Calculations on rhombohedral RhIrS₃ [No. 148] with r²SCAN+rVV10 yield a bulk modulus of 171 GPa. Calculations on YVO4 [I41/amd] with r²SCAN yield a bulk modulus of 139 GPa. Experiment gives YVO4 (I41/amd) a bulk modulus of 130 GPa (powder, high-pressure X-ray diffraction in nitrogen). Calculations on cubic Hg₄Sb₂ONF₁₂ [No. 216] with r²SCAN+rVV10 yield a bulk modulus of 69 GPa. Calculations on MgSi(BO3)2 [R-3] with r²SCAN+rVV10 yield a bulk modulus of 185 GPa. Calculations on FeOsSi4 [Cmce] with r²SCAN yield a bulk modulus of 204 GPa. Calculations on Ca2CrRe2O12 [Pba2] with r²SCAN yield a bulk modulus of 33 GPa. With r²SCAN+U, we obtain for monoclinic Ni₂VO₄F [No. 14] a bulk modulus of 83 GPa. Calculations on hexagonal YNbN₂ [No. 194] with r²SCAN yield a bulk modulus of 246 GPa. With r²SCAN, we obtain for orthorhombic HgPdTe [No. 62] a bulk modulus of 26 GPa. Calculations on K2PdO2 [Immm] with PBEsol yield a bulk modulus of 61 GPa. With r²SCAN, we obtain for monoclinic Al₂O₃ [No. 8] a bulk modulus of 147 GPa. Experimentally, Al2O3 (phase not stated) has a bulk modulus of 251.2 GPa (adiabatic). Calculations on tetragonal In₂BiSe [No. 141] with r²SCAN+rVV10 yield a bulk modulus of 56 GPa. Calculations on cubic Li₂IrAs [No. 216] with r²SCAN yield a bulk modulus of 116 GPa. Calculations on orthorhombic Na₂NiTiO₄ [No. 57] with r²SCAN+U yield a bulk modulus of 126 GPa. Calculations on Cs4Rb2O [I4/mmm] with r²SCAN yield a bulk modulus of 3 GPa. Calculations on Rh3Ge2 [P-3m1] with PBEsol yield a bulk modulus of 202 GPa.